DFT results

r2SCAN+rVV10 gives tetragonal TlY5Se8 (I-4) a total magnetic moment per atom of 0.0 μ_B/atom. r2SCAN predicts that trigonal SrMnTeO6 (P312) has a D_calc of 5.02 g/cm^3, a signed distance to the hull of all other phases (positive above) of -69 meV per atom and a cohesive energy of 4.75 eV atom⁻¹. r2SCANh predicts that monoclinic LuNbO4 (lutetium orthoniobate) (P2/c) has a calculated band gap of 4.8 eV. r2SCAN gives orthorhombic Eu2Pd5AuH (Amm2) (remark: the magnetic order is undecided) a site magnetic moment (max.) of 6.57 μB, a μ_0M_s of 0.00 T, a Fermi-level spin polarization magnitude of 0.0 % and a lowest energy among non-FM spin configurations, referenced to FM of -2 meV per magnetic atom. r2SCAN+rVV10 predicts that rhombohedral Bi4Fe6O15 (R3m) has a calculated smallest direct gap of 2.00 eV. r2SCAN+rVV10 predicts that tetragonal MnNiP (P4/mmm) has a total magnetic moment per atom of 0.0 μ_B/atom. r2SCAN+rVV10 gives rhombohedral Sc2CF2 (R-3m) a calculated energy gap of a single layer in vacuum of 1.29 eV. an optimally tuned hybrid (PBE-based) gives Rb3AuC4 (R-3m) a tuned fraction of short-range exact exchange of 35.7 % and a spatial spread of the Wannier orbital on which the hybrid functional is tuned of 2.74 Å². r2SCAN gives AgIn2PSe2 (I-4m2) an E_form of -0.5 eV atom⁻¹. r2SCAN gives BaSnN2 (R-3m) an atomic volume of 16 Å³/atom. r2SCAN gives rhombohedral LaMgCu2 (R-3m) a D_calc of 5.77 g/cm^3, a signed distance to the hull of all other phases (positive above) of 24 meV per atom, a cohesive energy of 3.51 eV atom⁻¹ and a Fermi-level density of states of 0.70 per eV per atom. r2SCANh predicts that monoclinic Ba3N2(CN2)2 (C2/m) has a calculated smallest direct gap of 1.18 eV and a D_calc of 3.86 g/cm^3. r2SCAN0 predicts that CsCl-type rubidium chloride has an E_form of -2.2 eV atom⁻¹. Measurements on RbCl (Fm-3m) find a formation enthalpy of -430.5 kJ/mol (298 K, thermochemical table). PBE predicts that rhombohedral MgSnF6 (magnesium hexafluorostannate) (R-3) has an atomic volume of 15 Å³/atom. PBE predicts that rhombohedral PdPtF6 (R-3) has a total magnetic moment per atom of 0.2 μ_B/atom. Experimentally, it has a saturation moment per atom of 0.212 μB (LiSbF6 type, 4.2 K, magnetization vs 1/H). r2SCAN+rVV10 gives BaICl (Pnma) a modulus of rigidity of 16 GPa and a Young's modulus of 41 GPa. r2SCAN+U gives La2MgNiO6 (C2/m) a total magnetic moment per atom of 0.0 μ_B/atom. r2SCAN+rVV10 predicts that CdI2-type iron dibromide has a D_calc of 4.79 g/cm^3, a signed distance to the hull of all other phases (positive above) of -63 meV per atom and a cohesive energy of 3.33 eV atom⁻¹. Experimentally, FeBr2 (P-3m1) has a density of 4.636 g/cm³ (298 K) and a cohesive energy of 3.09 eV per atom (heats of formation). HSE06 gives fluorite-type barium difluoride a calculated smallest direct gap of 8.95 eV. Measurements on it find a smallest direct gap of 11.0 eV (fluorite, single crystal, Γ15-Γ1 interband transition, above exciton peak, reflection spectra). r2SCAN predicts that tetragonal BaHgIn3 (I4mm) has an atomic volume of 29 Å³/atom. r2SCAN+rVV10, harmonic gives orthorhombic CsCu2IBr2 (Cmcm) (element: Cu) a minimum optical phonon frequency at q = 0 (r2SCAN, imaginary given as negative) of -34 cm-1, a highest optical phonon frequency at the Gamma point calculated with r2SCAN without LO/TO splitting of 178 cm-1, a softest cell-doubling zone-boundary phonon in r2SCAN (imaginary frequencies given as negative) of -43 cm-1, a frequency of the most unstable phonon mode from r2SCAN (negative, or 0 if all modes are stable) of -43 cm-1 and a phonon cutoff frequency from r2SCAN of 183 cm-1. r2SCAN gives orthorhombic ThMn2GeC (Cmcm) a D_calc of 8.67 g/cm^3, a signed distance to the hull of all other phases (positive above) of -57 meV per atom, a cohesive energy of 5.28 eV atom⁻¹ and a Fermi-level density of states of 0.09 per eV per atom. r2SCAN predicts that TiPtAl2 (Cmcm) has an E_form of -0.8 eV atom⁻¹. a learned potential, on a structure that the potential relaxed and DFT didn't predicts that triclinic Ba2Zr3F16 (P-1) has a MLIP-relaxed volume (no DFT relaxation) of 19.72 Å³/atom, a MLIP formation energy (MLIP-relaxed structure, no DFT relaxation) of -4.022 eV atom⁻¹ and a machine-learned force field energy above the hull of competing phases (MLFF-optimised geometry, not optimised by DFT) of 74 meV per atom.